Computed values

Crystal & Space group & System & experiment & Theory & Remark & Result \\
\hline
Ga2SeS & R3m & - & - & PBE+D3(BJ) & - & formation energy -0.63 eV per atom \\
cubic Ag$_{2}$CuSn & Fm$\bar{3}$m & - & - & MACE-MPA-0 (machine-learned potential) & - & formation energy 0.10 eV per atom \\
trigonal Cu$_{2}$CdSiO$_{4}$ & P$\bar{3}$m1 & - & - & MACE-MPA-0 (machine-learned potential) & - & lowest optical phonon at the zone centre (negative if imaginary) 48.52 cm⁻¹ \\
SiC & Cm & - & SiC (cubic, beta, F-43m): formation enthalpy -65.3 kJ/mol (298.15 K) & PET-OMAD-S (machine-learned potential) & doubtful: it relaxed to a cell whose proportions differ from the given one's by over 8% & formation energy 0.57 eV per atom \\
orthorhombic ordered Hf$_{0.5}$Ti$_{0.5}$CuGe & Cmmm & - & - & PET-MAD-S 1.6 (machine-learned potential) & - & formation energy -0.51 eV per atom \\
WSSe & - & two-dimensional crystal & - & HSE & doubtful & ionization energy 6.17 eV \\
cubic silver & Fm$\bar{3}$m & - & volume 17.06 Å³/atom (diffraction) & r²SCAN & - & volume 17.3 Å³ per atom \\
1T-PtSSe & - & - & - & r²SCAN & - & calculated band gap 0.00 eV \\